{"compound": "Zn₄Se₂STe", "space_group": "No. 6", "method": "PET-MAD-S 1.6 (machine-learned potential)", "atomic volume [Å^3/atom]": 23.3}
{"compound": "gadolinium nitride", "space_group": "No. 225", "method": "LDA", "atomic volume [Å^3/atom]": 14.6, "experiment": "volume = 15.62 Å³/atom (diffraction)"}
{"compound": "MgSiN2", "space_group": "P3m1", "method": "PBEsol", "atomic volume [Å^3/atom]": 10.9}
{"compound": "ZnSc2S4", "space_group": "Fd-3m", "method": "PBEsol", "atomic volume [Å^3/atom]": 20.1}
{"compound": "Hg4Te3Se", "space_group": "P-43m", "method": "PET-MAD-S 1.6+D3(BJ) (machine-learned potential)", "atomic volume [Å^3/atom]": 33.4}
{"compound": "Ta₃Ge₄Si₂", "space_group": "No. 21", "method": "PET-OMAD-S (machine-learned potential)", "atomic volume [Å^3/atom]": 15.3}
{"compound": "Ag₂Au", "space_group": "No. 164", "method": "revPBE", "atomic volume [Å^3/atom]": 18.6}
{"compound": "cubic calcium zirconate", "method": "rigid-ion Morse (force field)", "atomic volume [Å^3/atom]": 14.0, "experiment": "volume = 12.99 Å³/atom (diffraction)"}